{"formula": "monoclinic TiPd2Cu4 intermetallic", "sg": "C2/m", "case": "on the lattice of TiPd2Au4", "xc": "r2SCAN", "D(E) averaged from about 0.2 eV below to about 0.2 eV above EF [states/eV per atom]": 0.463}
{"formula": "triclinic C6H6N2O2Te", "sg": "P-1", "case": "at 1.5 GPa", "xc": "DSH", "calculated band gap [eV]": 3.9}
{"formula": "tetragonal lithium zinc scandium oxide (LiZn2ScO4)", "sg": "I-42m", "xc": "LDA+U", "calculated band gap [eV]": 3.1}
{"formula": "FrInCu2S2", "sg": "C2/m", "xc": "PBEsol", "ρ_calc [g/cm³]": 5.031, "mean nearest-neighbour (NN) spacing [Å]": 2.509, "unit-cell parameter a [Å]": 9.899, "b-axis lattice constant [Å]": 5.053, "unit cell dimension c [Å]": 7.534, "lattice parameter β (conventional cell) [°]": 112.1}
{"formula": "trigonal Al6 B1 N8 Y1", "sg": "P3m1", "xc": "HSE06", "ρ_calc [g/cm³]": 3.641, "mean nearest-neighbour (NN) spacing [Å]": 1.850, "unit-cell parameter a [Å]": 3.117, "unit cell dimension c [Å]": 20.25, "average nearest-neighbor distance at the 4-coordinate Y site [Å]": 2.147}
{"formula": "rhombohedral barium scandium oxide (Ba3Sc4O9)", "sg": "R-3", "case": "-2% biaxial strain in the (0001) plane", "xc": "PBEsol", "mean in-plane stress σ∥ (positive = tensile) [GPa]": -6.270}
{"formula": "tetragonal lithium titanium lead oxide (LiTiPb2O6)", "sg": "I4/m", "xc": "PBEsol", "V/N [Å3/atom]": 12}
{"formula": "L12 VRh3", "xc": "OFR2", "formation enthalpy [eV per atom]": -0.4}
{"formula": "tetragonal sulfur(IV) oxide (SO2)", "sg": "P42/mbc", "xc": "HSE06+D3", "ρ_calc [g/cm³]": 2.466, "mean nearest-neighbour (NN) spacing [Å]": 1.501, "unit-cell parameter a [Å]": 8.527, "unit cell dimension c [Å]": 4.745, "average nearest-neighbor distance at the 3-coordinate S site [Å]": 1.573, "experiment": "SO2 (phase not stated): density = 1.928 g/cm³ (82 K)"}
{"formula": "tetragonal cerium ruthenium phosphide (CeRu2P2)", "sg": "I4/mmm", "xc": "PBEsol", "unit-cell parameter a [Å]": 4.025, "unit cell dimension c [Å]": 9.651, "ρ_calc [g/cm³]": 8.586, "mean nearest-neighbour (NN) spacing [Å]": 2.498, "experiment": "a = 4.042, c = 10.134 Å"}
{"formula": "hexagonal H1 Se1 Y1", "sg": "P-6m2", "xc": "HSEsol", "calculated band gap [eV]": 2.2}
{"formula": "hexagonal strontium gold copper phosphide (Sr2AuCuP2)", "sg": "P-6m2", "case": "on the lattice of Sr2NiCuP2", "xc": "HSE06", "D(E) averaged from about 0.2 eV below to about 0.2 eV above EF [states/eV per atom]": 0.170}
{"formula": "trigonal cesium lithium rhenium oxide (Cs2Li4ReO6)", "sg": "P-3m1", "xc": "r2SCAN", "formation enthalpy [eV per atom]": -1.8}
{"formula": "orthorhombic carbon diselenide (CSe2)", "sg": "Cmce", "xc": "LAK", "remark": "doubtful: it includes the strain energy of another functional's geometry", "E − E(Pbcn) [meV/atom]": -10.62}
{"formula": "cubic perovskite cesium lead trichloride", "xc": "r2SCAN", "V/N [Å3/atom]": 36, "experiment": "volume = 35.22 Å³/atom (diffraction)"}
{"formula": "monoclinic bismuth(III) telluride (Bi2Te3)", "sg": "C2/m", "case": "at 0.5 GPa", "xc": "LDA", "D(E) averaged from about 0.2 eV below to about 0.2 eV above EF [states/eV per atom]": 0.080}